First-principles data

Within r2SCAN+rVV10, Cl2Ga2MgTe2 [P3m1, No. 156] is found to have a volume per atom of 27.3 Å³/atom. Within HSE06+D3, potassium plumbate (K2PbO3) [Cmc21, No. 36] is found to have a volume per atom of 17.7 Å³/atom. As measured, K2PbO3 (P63/mcm) has a volume of 15.87 Å³/atom (diffraction). Within hybrid DFT (HSE06), K2MgS4Si [C2, No. 5] is found to have a calculated Eg of 4.30 eV. Within hybrid DFT (HSE06), mercury selenide (HgSe) [R-3c, No. 167] is found to have a calculated smallest direct gap of 2.38 eV. In the lab, HgSe (F-43m) shows a band gap of 0.0 eV (zero-gap material). Within DFT (PBE), Ir3Pd2Si3 [Pbam] is found to have a calculated Eg of 0.00 eV. Within DFT (PBE), MgO6RuSr2 [I4/m, No. 87] is found to have a density ρ of 5.29 g/cm³, a cohesive energy Ec of 5.16 eV per atom and an electronic DOS g(EF) of 0.40 per eV per atom. Within r2SCAN, of the electrons alone, at long wavelengths, RbK2AuSi4 [Pmmn] is found to have a RI of 2.873 and a birefringence δ of 1.454. GdO4Tl3 [R-3m, No. 166] was studied in DFT (r2SCAN), where its max. atomic moment equals 6.85 μ_B, its magnetization equals 0.00 T and its energy of the lowest non-ferromagnetic order relative to the ferromagnetic state equals -5 meV per magnetic atom.